ZrSi2O6 [C2], +3.6% uniaxial strain along [010], other dimensions held by GGA-PBE → theoretical minimum vertical band gap 5.489 eV
cadmium(II) iodide, 2D sheet, in-plane strain: +2%, biaxial by r²SCAN → theoretical minimum vertical band gap 3.121 eV
AsAlN₂ [P3m1] by r²SCAN (remark: doubtful: the gap is so narrow that the bands may be crossed or inverted) → theoretical minimum vertical band gap 0.676 eV
Mg₂LaSbO₆ [R3̄] by HSE06@PBE → theoretical minimum vertical band gap 5.467 eV
pyrochlore lutetium titanate by HSE → theoretical minimum vertical band gap 4.270 eV
yttrium orthoaluminate [R3̄c] by HSE06@PBE → theoretical minimum vertical band gap 7.011 eV
low quartz (silicon dioxide) by r²SCAN → theoretical minimum vertical band gap 6.885 eV; vs lab value: SiO2 (P42/mnm): optical gap 8.75 eV (single crystal, 290 K, optical absorption threshold)
K₂ClBr [R3̄m] by GW (G0W0@PBE) → theoretical minimum vertical band gap 7.203 eV